Computed values

| Crystal | Symmetry | Case | measured | Functional | Calculated band gap [eV] |
|---|---|---|---|---|---|
| alpha-SSn | - | biaxially strained by -1.5% in the (001) plane | unstrained SSn (orthorhombic, Pnma): band gap = 1.11 eV (single crystal, 77 K, indirect, optical absorption) | WC | 0.82 |
| Rb2AuAgSe2 | C2/m | - | - | evGW0@r2SCAN | 2.82 |
| Ag2O6TeZr | R3, No. 146 | - | - | r2SCAN+D3(BJ)-ATM | 1.27 |
| GaIrMgTi | F-43m, No. 216 | uniaxial strain ∥ [111]: +2%, transverse dimensions constant | - | DFT-LDA | 0.90 |
| AgAlCd2Te4 | I-42m, No. 121 | - | - | HSE06 hybrid DFT | 1.77 |
| SrPtZn | P63/mmc | - | - | SCAN | 0.00 |
| BaO | P63/mmc | started as wurtzite | BaO (rocksalt, Fm-3m): band gap = 4.0 eV | GW (G0W0 from PBEsol) | 3.36 |
| Cd2Pb2SeS3 | C2 | - | - | HISS | 1.18 |
| CNRuW3 | C2, No. 5 | - | - | DFT-LDA | 0.00 |
| AsSbSnZn | R3m, No. 160 | - | - | HSE06 hybrid DFT | 0.46 |
| AuSn | I4/mmm, No. 139 | - | AuSn (B8_1, P63/mmc): band gap = 0 eV (a metal, no gap) | r2SCAN+D3(BJ) | 0.00 |
| MgZnCdSSe2 | Cc | - | - | DD-r2SCANH | 3.35 |
| Ba2Li2Se5Zr | C2/m, No. 12 | - | - | HSE06 hybrid DFT | 1.43 |
| CrIr3 | Pm-3m | - | - | SCAN | 0.00 |
| ε-NTa | P-62m, No. 189 | biaxially strained by +1.6% in the (0001) plane | unstrained NTa (ε, hexagonal, P-62m): band gap = 0 eV (a metal, no gap) | r2SCAN+D3(BJ)+SOC | 0.00 |
| SrBi2O4 | R-3m | - | - | HSE06 hybrid DFT | 3.20 |
| ScCo4Zn | F-43m | - | - | HSE06 hybrid DFT | 0.00 |
| CdNi4Sc | F-43m, No. 216 | constrained to the ScNi4Zn lattice | - | HSE06 hybrid DFT | 0.00 |
| Sr2Ga2Al2TeS7 | Cm | -2.4% uniaxial strain along [100] | - | GLLB-SC | 4.46 |
| CoPSe | P2_13, No. 198 | - | - | DFT (PBEsol) | 0.81 |
| AlAs3In3Sb | Pmm2, No. 25 | - | - | evGW@r2SCAN | 0.73 |
| MgO | - | ε_[001] = +2%, uniaxial | unstrained MgO (Fm-3m): band gap = 7.8 eV | CAM-B3LYP | 9.79 |
| AsBi2Ca4SbZn2 | Cm, No. 8 | - | - | GW (G0W0 from r2SCAN) | 0.95 |
| AlCuTi | P4/nmm, No. 129 | constrained to the VCuAl lattice | - | HSE06 hybrid DFT | 0.00 |